C₂N₄O₄S₃ in C2/c, P = 1.5 GPa by r2SCAN+D3(BJ) → directionally averaged hole effective mass (harmonic mean) 2.379 m₀
MgCu₂Ga in I4̄m2 by DFT-LDA → N(E) within ~0.2 eV of E_F 0.290 states/eV per atom, mean Fermi velocity ⟨v_F⟩ 9.099 10⁵ m/s
ordered Pb₂MgSe₂.₅Te₀.₅ in P3̄m1, (112̄0) biaxial strain, ε = +1.2% by hybrid DFT (HSE06) → conduction-band effective mass 0.26 m₀
Cs₂BaClI₃ in Immm by PET-OMat-S (machine-learned potential) → lowest optical phonon frequency at Γ (imaginary shown as negative) -35.16 cm⁻¹
orthorhombic MnCoSi in Pnma by MS1 → magnetic moment per atom 1.26 μ_B/atom
CaFeOS in Cmc2₁ by MACE-MPA-0 (machine-learned potential) → V/N 18.7 Å³ per atom; vs experiment: CaFeOS (P63mc): volume 17.29 Å³/atom (293 K, diffraction)
AgPdAu₂In in P3m1 by PET-OMat-S (machine-learned potential) → C44 7.08 GPa, max. Γ phonon freq. (computed cell) 172.7 cm⁻¹, ν_H 0.444, aggregate compressional wave velocity V_P 3.054 km s⁻¹, polycrystalline transverse sound velocity 0.972 km s⁻¹, elastic Debye temperature θ_D 121.2 K
scheelite-type YVO₄ in I4₁/a, uniaxially strained by -4.5% along [001] by hybrid DFT (HSE06) → calculated minimum direct band gap 4.462 eV, strain-induced change in total energy 13.90 meV/atom, uniaxial tensile stress (negative in compression) -8.435 GPa; vs experiment: unstrained YVO4 (I41/amd): band gap 3.8 eV
InGa₃Al₂N₆ in C222 by SG4 → conduction-band effective mass 0.19 m₀
MgHg4S5 in P63mc by DFT (PBEsol) (remark: doubtful: two programs disagree under PBEsol) → E_form -0.42 eV atom⁻¹
C₂N₂Te₃ in Pnma, biaxially strained by +3.6% in the (100) plane, cell otherwise fixed by HSE06+D3(BJ) → calculated minimum direct band gap 2.441 eV
Hf₆CO₂ in P3̄1m by DFT (r2SCAN) → V/N 15.6 Å³ per atom